DFT results

r2SCAN+rVV10 gives W3Se2Te4 (P-6m2, hexagonal) (+1% biaxial strain in the (0001) plane) an average volume per atom of 25 Å3/atom.
DFT-r2SCAN gives Co2PtCu (P4mm, tetragonal) an average volume per atom of 12 Å3/atom.
GFN1-xTB (tight binding) gives spinel ZnGa2O4 an average volume per atom of 12 Å3/atom.
In experiments on unstrained AgInTe2 (I-42d), the volume is 33.02 Å³/atom (diffraction). DFT-PBEsol gives chalcopyrite AgInTe2 (-0.5% biaxial strain in the (100) plane) an average volume per atom of 33 Å3/atom.
DFT-PBEsol gives Mg2BeCd3Te6 (P3m1) (-1% biaxial strain in the (0001) plane) an average volume per atom of 32 Å3/atom.
Experimentally, Sr2FeMoO6 (I4/mmm) has a volume of 12.28 Å³/atom (diffraction). MACE-MPA-0 (machine-learned potential) predicts that Sr2FeMoO6 (I4/m, tetragonal) has an average volume per atom of 13 Å3/atom.
DFT-PBEsol predicts that PbHgZnTe3 (I4mm) (at 3 GPa) has an average volume per atom of 26 Å3/atom.
Stillinger-Weber (force field) gives Cd3ZnS2Te2 (R3m) (-1% biaxial strain in the (0001) plane) an average volume per atom of 27 Å3/atom.
In experiments on unstrained C4H7I2NS2 (Cc), the volume is 15.58 Å³/atom (293 K, diffraction). DFT-PBEsol predicts that C4H7I2NS2 (Cc) (+1.6% uniaxial strain along [010]) has an average volume per atom of 15 Å3/atom.
DFT-PBEsol predicts that TaWNiAl5 (Pmm2, orthorhombic) has an average volume per atom of 15 Å3/atom.
MACE-MPA-0 (machine-learned potential) predicts that Ni9InSn2 (P4/mmm, tetragonal) has an average volume per atom of 13 Å3/atom.
optB88-vdW gives CrFeH (Pmma, orthorhombic) (+0.75% biaxial strain in the (100) plane) an average volume per atom of 8 Å3/atom.
Experiment gives unstrained C4H12Br6O4Ta2 (P-1) a volume of 14.38 Å³/atom (100 K, diffraction). SevenNet-l3i5+D3(BJ) (machine-learned potential) predicts that C4H12Br6O4Ta2 (P-1, triclinic) (-3% biaxial strain in the (001) plane) (remark: doubtful: it relaxed to a cell whose proportions differ from the given one's by over 8%) has an average volume per atom of 14 Å3/atom.
rev-vdW-DF2 gives MoS3 (Pnma, orthorhombic) (+2.4% biaxial strain in the (001) plane) an average volume per atom of 25 Å3/atom.
TM gives MgHfNbAg (P4mm, tetragonal) an average volume per atom of 19 Å3/atom.
MACE-MPA-0 (machine-learned potential) gives Ba2Au3 (R-3m, rhombohedral) an average volume per atom of 33 Å3/atom.